Calculated properties

## barytocalcite barium calcium carbonate
r2SCAN results
bulk modulus: 63 GPa
measured: bulk modulus = 57 GPa (barytocalcite, monoclinic, single crystal, 300 K, high-pressure single-crystal and powder XRD)

## Ag3O4 in Fm-3m
PBE results
bulk modulus: 84 GPa

## ReCl4 in P-1
r²SCAN+rVV10 results
energy of formation: -0.88 eV/atom

## hexagonal TmAgSi in P-62m
r2SCAN results
volume: 19.2 Å³/atom

## monoclinic K3SbO4 in P2/c
r2SCAN results
volume: 16.2 Å³/atom

## LBO (lithium triborate) in Pna2_1
r²SCAN+rVV10 results
energy of formation: -2.62 eV/atom
measured: formation enthalpy = -2335.9 kJ/mol (orthorhombic, 298 K)

## SiS2-type beryllium bromide
r²SCAN+rVV10 results
net moment: 0.00 μB/atom

## trigonal SiONH in P3_2
HSE06 results
net moment: 0.00 μB/atom